Computed values

r2SCAN meta-GGA gives Re3As7 (Im-3m) a volume of 17.0 Å³/atom. Measurements on Re3As7 (Im-3m) find a volume of 16.55 Å³/atom (diffraction).

r2SCAN meta-GGA predicts that C15 yttrium dialuminide has a volume of 20.2 Å³/atom.

r2SCAN meta-GGA predicts that YAgS2 (Pm) has a volume of 21.5 Å³/atom.

r2SCAN meta-GGA predicts that Na3WO4I (P6_3mc) has a volume of 21.8 Å³/atom.

r2SCAN meta-GGA gives LuNi2Ga (Fm-3m) a volume of 14.5 Å³/atom.

r2SCAN meta-GGA gives Y3NiPd2Tl3 (P-62m) a volume of 21.5 Å³/atom.

r2SCAN meta-GGA gives KCu5S3 (P4/nbm) a volume of 16.1 Å³/atom.

r2SCAN+rVV10 gives NaPdGa (P4/nmm) a volume of 19.9 Å³/atom.